PW91 gives Cd2SbCl [R-3m] an average DOS within approximately ±0.2 eV of the Fermi level of 0.280 states/eV per atom and a mean Fermi speed of 6.745 10⁵ m/s.
PET-MAD-S 1.6 (machine-learned potential) gives orthorhombic AlAs$_{2}$In$_{2}$N [No. 44] a cell volume per atom of 21.3 Å³ per atom.
PBE predicts that ZrWSi4 [C2/m] has a formation energy per atom of -0.35 eV atom⁻¹.
RPBE predicts that rhombohedral AgF$_{2}$H [No. 166] has a cell volume per atom of 16.2 Å³ per atom.
r2SCAN predicts that tetragonal O$_{4}$TiZr [No. 115] has a theoretical minimum vertical band gap of 2.781 eV. As measured, O4TiZr (alloy, Pbcn) has a band gap of 3.65 eV (diffuse reflectance at room temperature).
GFN1-xTB (tight binding) gives zinc-blende GaN [No. 216] (+0.75% uniaxial strain along [111]) a cell volume per atom of 13.0 Å³ per atom. In the lab, unstrained GaN (P63mc) shows a volume of 11.52 Å³/atom (diffraction).
PBE gives AlNi [R-3m] a theoretical electronic band gap of 0.00 eV. In the lab, AlNi (CsCl structure, Pm-3m) shows a band gap of 0 eV (metallic, no gap).
WC predicts that tetragonal O$_{6}$PbSrTi$_{2}$ [No. 123] (at 10 GPa) (remark: doubtful) has a CBM effective mass of 0.58 m₀.